Task: estimate the r²SCAN result for rhombohedral Cu6Si (space group R-3m).
Answer: volume per atom 11.6 Å3/atom

Q: What does r²SCAN give for stannite-type ZnCu2SiTe4?
A: The electronic part of the relative permittivity at the r²SCAN level is 11.20.

Task: estimate the r²SCAN+rVV10 result for orthorhombic SnTl4I6 (space group Pbam).
Answer: formation energy from the elements -0.68 eV atom⁻¹

Task: estimate the r²SCAN+rVV10 result for tetragonal InCu3Te4 (space group I-42m).
Answer: volume per atom 27.0 Å3/atom

Task: estimate the r²SCAN result for a (10-12) slab of hexagonal Hf3InN2 (space group P63/mmc).
Answer: WF 3.48 eV

Q: What does r²SCAN give for rhombohedral Pd3Rh2 (space group R-3m)?
A: The crystal density is 12.09 g/cm3, the decomposition energy ΔE_d (compound minus competing phases) is 33 meV per atom, the cohesive energy E_c is 4.60 eV atom⁻¹ and the density of states at the Fermi energy is 1.64 per eV per atom.

Task: estimate the r²SCAN result for a (001) slab of triclinic FeIn8P7F48 (space group P1).
Answer: surface energy σ 0.09 J/m^2

Task: estimate the r²SCAN result for Zr4CuN2 (space group Cmcm).
Answer: formation energy from the elements -1.24 eV atom⁻¹

Task: estimate the r²SCAN result for a (0001) slab of trigonal CdSb2O6 (space group P-31m).
Answer: surface energy σ 0.74 J/m^2

Task: estimate the the study of doping limits (r²SCAN, against HSE06's band edges) result for monoclinic Zn3SeS2 (space group Cc).
Answer: E_CBM − E_pin for n-type doping 0.03 eV and E_F − E_V at the p-type doping limit -0.32 eV

Task: estimate the r²SCAN result for Rh3InSnSe2 (space group R-3m).
Answer: net magnetic moment μ 0.00 μB per atom

When YCI (C2/m) is measured, the volume is 24.03 Å³/atom (diffraction).
Task: estimate the rev-vdW-DF2 result for monoclinic YCI (space group C2/m).
Answer: volume per atom 24.4 Å3/atom

Task: estimate the r²SCAN result for the (11-1) surface of Ta5Nb5Mo2 (space group C2/m).
Answer: surface energy σ 2.77 J/m^2

Q: What does HSE06 give for Ba3Mo2O9 (space group R-3c)?
A: The calculated E_g^dir is 4.40 eV, the calculated E_gap with SO coupling is 4.35 eV, the crystal density is 5.98 g/cm3 and the decomposition energy ΔE_d (compound minus competing phases) is 23 meV per atom.

Task: estimate the r²SCAN+rVV10 result for orthorhombic Pt5Mg3 (space group Cmmm).
Answer: net magnetic moment μ 0.00 μB per atom

Task: estimate the r²SCAN result for the (114) surface of Sr3Cu4Ge4 (space group Immm).
Answer: WF 3.46 eV

Task: estimate the r²SCAN result for Hf8Zr2NiSb5 (space group I422).
Answer: formation energy from the elements -0.59 eV atom⁻¹

Task: estimate the r²SCAN+rVV10 result for tetragonal ordered CdTe0.5Se0.5 (space group P-4m2).
Answer: formation energy from the elements -0.61 eV atom⁻¹

Task: estimate the HSEsol result for SrMg15Te8S8 (space group C2).
Answer: calculated E_gap with SO coupling 3.04 eV, crystal density 3.24 g/cm3 and decomposition energy ΔE_d (compound minus competing phases) 91 meV per atom

Q: What does r²SCAN+U give for trigonal V3K3O8 (space group P-3m1)?
A: The theoretical specific capacity for lithium insertion is 66 mAh/g.

Q: What does r²SCAN+D4 give for a (100) slab of triclinic Bi2AgF12 (space group P-1)?
A: The surface energy σ is 0.20 J/m^2.

Task: estimate the DD-r²SCANH with spin-orbit coupling result for tetragonal GeS2 (space group I-42d).
Answer: bandgap difference (lowest direct − fundamental, DD-r2SCANH) 0.33 eV

Q: What does r²SCAN give for PuMoC2 (space group Pnma)?
A: The K_0 is 206 GPa.

Task: estimate the r²SCAN result for a (11-28) slab of hexagonal GaBaGe (space group P63/mmc).
Answer: surface energy σ 0.63 J/m^2